According to r²SCAN, Na$_{2}$Li$_{4}$Br$_{3}$Cl$_{3}$ (space group P4mm) has a density of 2.79 g/cm³, an energy above competing phases of 32 meV/atom and a cohesive energy of 3.26 eV/atom.
At the r²SCAN level, KBaVO$_{4}$ (space group Pnma) shows a density of 4.07 g/cm³, an energy above competing phases of -26 meV/atom and a cohesive energy of 5.57 eV/atom.
At the r2SCAN+rVV10 level, NaSrAs (space group Pnma) shows a density of 3.84 g/cm³, an energy above competing phases of 8 meV/atom and a cohesive energy of 3.11 eV/atom.
At the GW (G₀W₀@r2SCAN) level, Bi2S3 (space group R-3m) (start: r²SCAN) shows a calculated band gap of 1.33 eV. Experiment gives Bi2S3 (orthorhombic, Pnma) a band gap of 1.3 eV.
According to r2SCAN, from the optical spectrum, Y$_{2}$Os$_{3}$Be (space group R$\bar{3}$m) has a plasma energy of the free electrons of 3.94 eV.
At the r2SCAN+rVV10 level, KAg$_{2}$P (space group I4/mmm) shows a static permittivity of 12.6.
At the r²SCAN level, La4PdTl12 (space group P4/mmm) shows an energy of formation of -0.41 eV/atom.
According to PBEsol with the coupling to phonons, Na$_{2}$PtH$_{3}$ (space group Immm) has a Sommerfeld coefficient γ of 1.80 mJ/(mol K²).
At the HSE level, CuSbTe$_{2}$ (space group P3m1) shows an energy of formation of -0.13 eV/atom.
According to RPBE, SrB$_{2}$O$_{4}$ (space group Pbcn) (compare: structure) has a volume in RPBE of 13.39 Å³ per atom and a formation energy in RPBE of -2.589 eV per atom. Experiment gives SrB2O4 (Pbcn) a volume of 12.26 Å³/atom (293 K, diffraction).
At the r²SCAN level, Th$_{2}$SeS$_{2}$ (space group C2/m) shows an energy of formation of -2.01 eV/atom.
According to r²SCAN, sulvanite-type Cu$_{3}$TaSe$_{4}$ has a net moment of 0.00 μB/atom.
At the DD-r2SCANH level, LBO (LiB$_{3}$O$_{5}$) shows an excess of the least direct gap over the band gap by DD-r2SCANH of 0.00 eV.
At the r²SCAN level, VOsP (space group Pnma) shows a largest atomic moment of 1.65 μB, a magnetisation of 0.00 T, a size of the spin polarisation at Fermi level of 0.0 % and a lead of parallel spins over the best other order of -88 meV per magnetic atom.
According to HSE, Tl$_{2}$PtTiSe$_{4}$ (space group I4/mcm) has a calculated least direct gap of 1.03 eV.
At the r²SCAN level, LaThBe$_{2}$Si$_{2}$ (space group P$\bar{3}$m1) shows an energy of formation of -0.65 eV/atom.
At the r2SCAN+rVV10 level, RbClF$_{2}$ (space group R$\bar{3}$m) shows a highest vibration at Γ, without the longitudinal shift of 460 cm⁻¹, a strongest Raman line between 120 and 400 cm⁻¹ of 154 cm⁻¹, a scattering efficiency of the strongest Raman line between 120 and 400 cm⁻¹ of 143.0 10⁻⁹ per cm and steradian, a scattering efficiency of all the Raman lines between 120 and 400 cm⁻¹, longitudinal ones aside of 143.0 10⁻⁹ per cm and steradian and a share of the strongest Raman line between 120 and 400 cm⁻¹ in the spectrum's area of 50 %.
According to a calculation of effective masses (r2SCAN on HSE06's structure, without spin-orbit coupling), alpha-NaFeO2-type SrHfN$_{2}$ (space group R$\bar{3}$m) has a hole mass in the lightest direction of 0.42 mₑ, a hole mass in the heaviest direction of 1.09 mₑ, a holes' distance to the next band at their edge of 0.00 eV, an electrons' least distance to the next band, among the states near their edge of 4.60 eV and a holes' least distance to the next band, among the states near their edge of 0.00 eV.
At the isotropic Eliashberg theory in PBEsol level, Ba2Rh3Cd (space group R-3m) shows a superconducting temperature by isotropic Eliashberg theory of 0.6 K.
According to r²SCAN, LiTeO$_{3}$ (space group R3) has a volume of 11.5 Å³/atom.
At the GGA-PBEsol level, ThCr2Si2-type YIr$_{2}$Si$_{2}$ shows a resistivity at 300 K of a square wire 8 nm wide of 20.8 μΩ cm.
According to r²SCAN, CsIn(OH)$_{4}$ (space group C2) has a net moment of 0.00 μB/atom.
At the r2SCAN, from the Fermi surface level, PdRhO$_{2}$ (space group P6$_{3}$/mmc) shows a mean plasma frequency of 3.32 eV.
At the r2SCAN+rVV10 level, Li$_{4}$TiS$_{3}$Br$_{2}$ (space group Imm2) shows a calculated least direct gap of 1.53 eV.